Simulation summary

HSE06 hybrid DFT gives epsilon-Ag3Sn (Pmmn) (-2% biaxial strain in the (001) plane) an atomic volume of 18.7 Å³/atom. When unstrained Ag3Sn (Pmmn) is measured, the volume is 18.49 Å³/atom (diffraction).
r2SCAN meta-GGA gives BaRhCu₂ (R3̄m) an atomic volume of 21.6 Å³/atom.
rVV10 gives GeO (germanium(II) oxide) (P2₁/m) an atomic volume of 16.3 Å³/atom.
optB88-vdW gives cubic calcium zirconium oxide (Pm3̄m) an atomic volume of 14.1 Å³/atom. In experiments on it, the volume is 12.99 Å³/atom (diffraction).